Simulation summary

MACE-MPA-0 (machine-learned potential) run on Ruddlesden–Popper Sr3Co2O5Cl2 finished: mean atomic volume = 16.5 Å³/atom [experiment: volume = 15.33 Å³/atom (diffraction)]
PBEsol run on Cd5S2Se2Te in I-4m2, under uniaxial strain of -4.5% in the [001] direction, other dimensions fixed finished: computed Eg^dir = 0.590 eV
rev-vdW-DF2 run on SnGeSb4Te8 in P2/m, +0.75% [100] uniaxial strain finished: lattice parameter a = 7.577 angstrom, b-axis lattice constant = 4.319 angstrom, lattice constant c = 13.90 angstrom, density ρ = 6.302 g/cm^3, nearest-neighbor distance averaged over all atoms = 3.034 angstrom, min. Sb–1NN distance = 3.018 angstrom
PBEsol run on InSbTe3, two-dimensional (2D) nanosheet, isotropic in-plane strain of +0.75% (remark: doubtful) finished: ionization potential (IP) = 4.90 eV
r²SCAN run on Cs2LiLuCl6 in R-3m finished: ΔHf = -2.43 eV per atom
HSE06@PBE run on InAl2N3 in Cmc21 finished: computed band-gap energy = 3.47 eV
PBE run on rutile GeO2 finished: density ρ = 5.928 g/cm^3, nearest-neighbor distance averaged over all atoms = 1.903 angstrom, lattice parameter a = 4.488 angstrom, lattice constant c = 2.911 angstrom, minimum Ge–neighbor distance d_min = 1.903 angstrom [experiment: density = 6.239 g/cm³ (tetragonal, 298 K), a = 4.396 Å (298 K, X-ray powder diffraction)]
GFN1-xTB (tight binding) run on AlB3N2P2, two-dimensional (2D) nanosheet, isotropic in-plane strain of -1.5% finished: strain energy = 5.270 meV/atom, avg. in-plane σ2D (tension > 0) = -2.851 N/m
r²SCAN run on Al2Rh in P4/mmm finished: near-Fermi-level density of states (DOS, window half-width ≈ 0.4 eV) = 0.341 states/eV per atom
MACE-MPA-0 (machine-learned potential) run on Ba2ZrSnO6 in P4/mmm finished: mean atomic volume = 15.0 Å³/atom
LAK run on HfSn2S3Se3 in P3m1 finished: electron effective mass m* = 0.48 m_0
rev-vdW-DF2 run on SnMoS4 in P-6m2, +2.4% isotropic strain within the (0001) plane finished: out-of-plane strain normal to (0001) = -1.172 %
PBEsol+D3(BJ) run on In3GaN4 in Pm (remark: doubtful: so small a gap may close between the k-points) finished: computed band-gap energy = 0.08 eV
PBE run on AgI in Fm-3m (remark: without LO-TO splitting) finished: highest-frequency Γ mode without LO–TO splitting = 51 cm⁻¹ [experiment: AgI (P63mc): highest zone-centre phonon = 112 cm⁻¹ (nanostructure, Raman scattering)]
PBEsol run on Pb2ZrTiO6 in Amm2 (remark: doubtful) finished: electron effective mass m* = 0.85 m_0
PBE run on In2GaAlO6 in Cm finished: electron effective mass m* = 0.22 m_0
MACE-MPA-0 (machine-learned potential) run on Pt2Al3 in P-3m1, -1.6% biaxial strain in the (0001) plane finished: mean atomic volume = 15.9 Å³/atom
EAM (force field) run on Ag3Al5 in Amm2, +2.25% [001] uniaxial strain finished: strain energy = 1.777 meV/atom, uniaxial normal stress (compression negative) = 1.364 GPa
PBE run on Ca2NiGe3 in Pnnm finished: mean atomic volume = 20.6 Å³/atom
PBE run on HfMoTi2O8 in Cmmm finished: computed band-gap energy = 0.00 eV
PET-MAD-S 1.6 (machine-learned potential) run on Sc4YN5 in C2/m finished: mean atomic volume = 12.0 Å³/atom
PBE run on B1 ScN finished: polycrystalline P-wave velocity = 9.772 km/s, vt (polycrystal) = 6.041 km/s, Debye temperature derived from elastic moduli = 878.1 K [experiment: Debye temperature = 721 K]
r²SCAN run on B3N2P in Imm2 (remark: doubtful) finished: harmonic mean of the directional hole effective masses = 0.352 m_0
SevenNet-l3i5 (machine-learned potential) run on CrMoN2 in Cm finished: compression modulus = 298 GPa